First-principles data

crystal	symmetry	system	functional	remark	result	expt.
Cd2PbS2Te	Imm2	-	DFT (PBEsol)	doubtful: it relaxed to a cell whose proportions differ from the given one's by over 8%	modulus of rigidity (Hill average) 10.79 GPa; VRH Young's modulus 28.76 GPa; ν (Hill average) 0.333; longitudinal acoustic velocity (polycrystalline average) 2.660 km/s; polycrystalline transverse sound velocity 1.331 km/s	-
LaAg4	I4/mmm	-	DFT (PBEsol)	-	E_f -0.17 eV atom⁻¹	-
tetragonal SrC2	I4/mmm	-4.5% biaxial strain in the (001) plane	PBEsol+D3(BJ)	-	mean atomic volume 16.7 Å^3/atom	unstrained SrC2 (I4/mmm): volume 19.09 Å³/atom (diffraction)
AlSBr	C2/m	-	r2SCAN+rVV10	-	mean atomic volume 25.9 Å^3/atom	-